Simulation summary

monoclinic Hf4CN3 [C2/m, monoclinic], C2/m order with 38% unlike pairs by r²SCAN => ρ 13.59 g/cm^3, mean distance to the closest neighbouring atom 2.243 angstrom, lattice parameter a 10.18 angstrom, b 4.534 angstrom, c-axis length 9.090 angstrom, β angle of the conventional unit cell 116.6 °
monoclinic PbSnS2 [P2_1/c, monoclinic] by DFT-LDA => ρ 6.803 g/cm^3, mean distance to the closest neighbouring atom 2.631 angstrom, lattice parameter a 5.823 angstrom, b 11.26 angstrom, c-axis length 5.810 angstrom, β angle of the conventional unit cell 91.25 ° [experiment: PbSnS2 (teallite, GeS type, Pnma): density = 6.501 g/cm³ (298 K, X-ray diffraction)]
trigonal Tl2SnF6 [P-3m1, trigonal] by GGA-PBEsol => ρ 7.102 g/cm^3, mean distance to the closest neighbouring atom 2.185 angstrom, lattice parameter a 6.010 angstrom, c-axis length 4.794 angstrom, average nearest-neighbor distance at the 12-coordinate Tl site 3.017 angstrom [experiment: a = 6.09, c = 4.878 Å (powder X-ray diffraction)]
trigonal Bi3Te2Se [P-3m1, trigonal] by PBE+D3(BJ) => ρ 8.274 g/cm^3, mean distance to the closest neighbouring atom 3.035 angstrom, lattice parameter a 4.355 angstrom, c-axis length 23.49 angstrom, average nearest-neighbor distance at the 3-coordinate Se site 2.896 angstrom
WSnS3Te [P21/m] by r²SCAN+rVV10 => ρ 6.258 g/cm^3, mean distance to the closest neighbouring atom 2.501 angstrom, lattice parameter a 6.613 angstrom, b 3.295 angstrom, c-axis length 12.82 angstrom, β angle of the conventional unit cell 91.94 °
tetragonal Cs2AuAsCl6 [P4/mmm, tetragonal] by GGA-PBEsol => ρ 4.511 g/cm^3, mean distance to the closest neighbouring atom 2.716 angstrom, lattice parameter a 5.036 angstrom, c-axis length 10.89 angstrom, average nearest-neighbor distance at the 6-coordinate As site 2.502 angstrom
rhombohedral Sb4S3Te3 [R3m, rhombohedral] by PBE+D3(BJ) => ρ 5.897 g/cm^3, mean distance to the closest neighbouring atom 2.873 angstrom, lattice parameter a 4.074 angstrom, c-axis length 56.77 angstrom, average nearest-neighbor distance at the 6-coordinate Sb site 2.893 angstrom
trigonal HfSi3O8 [P3, trigonal] by GGA-PBE => ρ 2.876 g/cm^3, mean distance to the closest neighbouring atom 1.651 angstrom, c-axis length 9.165 angstrom